{"compound": "Na2Te", "space_group": "Pnma", "system": "Se at the Te position (SeTe), 1 out of 8", "method": "PBE", "computed widest band gap in the vicinity of the Fermi level [eV]": 1.612, "computed HOMO-LUMO gap [eV]": 1.612}
{"compound": "Cd2MnS3", "space_group": "P3m1", "system": "Se at the S position (SeS) (next to 3 Cd and 1 Mn), 1 out of 12", "method": "r2SCANh", "remark": "not the ground state", "computed widest band gap in the vicinity of the Fermi level [eV]": 1.729, "computed HOMO-LUMO gap [eV]": 1.729, "total spin moment ms of the cell [μ_B]": 20, "maximum site-projected spin moment [μ_B]": 4.494}
{"compound": "InGa3O6", "space_group": "Cm", "system": "N at the O position (NO) (site 1 of 6), dopant: N, 5.56%", "method": "PBE", "computed widest band gap in the vicinity of the Fermi level [eV]": 0.978, "computed HOMO-LUMO gap [eV]": 0.978, "experiment": "(In0.25Ga0.75)2O3 (alloy): band gap = 4.55 eV (PLD film)"}
{"compound": "Ge3SiO8", "space_group": "P2/m", "system": "Cl substituting for O (site 4 of 4), 12.5% Cl", "method": "AM05", "computed widest band gap in the vicinity of the Fermi level [eV]": 0.305, "computed HOMO-LUMO gap [eV]": 0.000}
{"compound": "LiF", "space_group": "Fm-3m", "method": "r2SCAN+D3(BJ)", "computed widest band gap in the vicinity of the Fermi level [eV]": 10.55, "computed HOMO-LUMO gap [eV]": 10.55, "experiment": "band gap = 13.6 eV (NaCl structure)"}
{"compound": "CdZn5S6", "space_group": "P3m1", "system": "Cu at the Zn position (CuZn) (site 3 of 5), 1 out of 15", "method": "PBE", "remark": "doubtful: the moment doesn't fit the electron count, so bands are partly filled on this k-mesh", "computed widest band gap in the vicinity of the Fermi level [eV]": 1.339, "computed HOMO-LUMO gap [eV]": 0.000}
{"compound": "ScAlN2", "space_group": "Cm", "system": "neutral interstitial N (N_i), supercell of 36 atoms", "method": "mBJ", "remark": "doubtful: a missing or small moment may come from starting with too little spin, or none", "computed widest band gap in the vicinity of the Fermi level [eV]": 1.087, "computed HOMO-LUMO gap [eV]": 0.000}
{"compound": "NaGe3P3", "space_group": "Pmc2_1", "system": "Si at the P position (SiP) (site 1 of 3), 1 out of 12", "method": "MS2", "computed widest band gap in the vicinity of the Fermi level [eV]": 0.338, "computed HOMO-LUMO gap [eV]": 0.000, "experiment": "undoped NaGe3P3 (Pmc21): optical gap = 2.06 eV (at an unstated temperature, by diffuse reflectance)"}